## Ga2AlSbAs2 (Imm2)
MACE-MPA-0+D3(BJ) (machine-learned potential) results
bulk modulus: 66 GPa

## hexagonal WC (P-6m2)
GGA-PBE results
density of states within about 0.2 eV of the Fermi level: 0.148 states/eV per atom

## NiWO4 (P2/c), no spin
GGA-PBEsol results
volume: 10 Å³/atom
expt.: NiWO4 (P2/c): volume = 10.65 Å³/atom (diffraction)

## CoNi<sub>2</sub>Si<sub>6</sub> (Immm)
DFT-LDA results
volume: 13 Å³/atom

## Zn5Se2Te3 (R3m), -1% biaxial strain in the (10-10) plane
GGA-PBE results
hole mass (harmonic mean over directions): 0.200 m_e
energy relative to the unstrained cell: 1.765 meV/atom
mean in-plane stress, positive in tension: -0.925 GPa

## zinc blende cadmium selenide, at 6 GPa
GGA-PBEsol results
volume: 26 Å³/atom
expt.: CdSe (P63mc) at ambient pressure: volume = 28.05 Å³/atom (diffraction)

## SbGa<sub>4</sub>AlN<sub>6</sub> (P3m1)
PET-OMAD-S (machine-learned potential) results
volume: 12 Å³/atom

## GeBi<sub>4</sub>Te<sub>7</sub> (P-3m1), -1.5% biaxial strain in the (0001) plane
HSE03 results
calculated smallest direct gap: 0.746 eV
expt.: unstrained GeBi4Te7 (layered, alternating Bi2Te3 quintuple and GeBi2Te4 septuple layers, PbBi4Te7 type, P-3m1): band gap = 0.17 eV (single crystal, 23 K, ARPES)

## Mn<sub>2</sub>CoNi (Pmmm)
GGA-PBEsol results
remark: not the ground state
density: 9.193 g/cm³
mean distance to the nearest neighbour: 2.392 Å
lattice constant a: 2.420 Å
lattice constant b: 3.507 Å
lattice constant c: 4.842 Å
mean distance from the Mn site to its 12 nearest neighbours: 2.440 Å

## AgIn (P4mm), started as P4mm
PBE+D3 results
remark: doubtful: it includes the strain energy of another functional's geometry
energy of formation: 0.0 eV/atom

## NbMoN<sub>2</sub> (P4/mmm)
MACE-MPA-0 (machine-learned potential) results
energy of formation: -0.5 eV/atom

## PtCu4Al5 (C2/m)
PET-OMat-S (machine-learned potential) results
volume: 14 Å³/atom

## Fe<sub>3</sub>Co<sub>2</sub> (I4/mmm), +2.25% biaxial strain in the (001) plane
GGA-PBE results
remark: doubtful
net moment: 1.4 μB/atom

## ordered MnS<sub>0.5</sub>Te<sub>0.25</sub>Se<sub>0.25</sub> (P-6m2)
GGA-PBEsol results
remark: not the ground state; doubtful
volume: 17 Å³/atom

## InB5N5P (P3m1)
rVV10 results
volume: 11 Å³/atom

## ordered Sn<sub>0.125</sub>Ge<sub>0.125</sub>Si<sub>0.75</sub> (R3m), at 3 GPa
GGA-PBE results
calculated band gap: 0.2 eV